Computed values

antifluorite Li$_{2}$Se in Fm$\bar{3}$m, pressurized to 3 GPa by HSE06@PBE → calculated band gap 3.72 eV
B1 FNa, uniaxial strain ε = -1% along [110] by DFT-PBE → calculated band gap 6.09 eV [observed: unstrained FNa (Fm-3m): optical gap = 10.6 eV (lowest absorption peak)]
Pt$_{2}$Si in I4/mmm, pressurized to 4 GPa by DFT-r2SCAN → density of states within about 0.2 eV of the Fermi level 0.236 states/eV per atom, mean Fermi velocity 11.11 10⁵ m/s, Drude plasma energy (mean over directions) 7.434 eV, Drude plasma energy (in the basal plane) 6.201 eV, Drude plasma energy (along c) 9.427 eV, resistivity times mean free path, ρλ (mean over directions) 10.84 10⁻¹⁶ Ω m²
C$_{2}$SiTa in P3m1 by DFT-PBEsol → lowest optical phonon at the zone centre (negative if imaginary) 58.05 cm⁻¹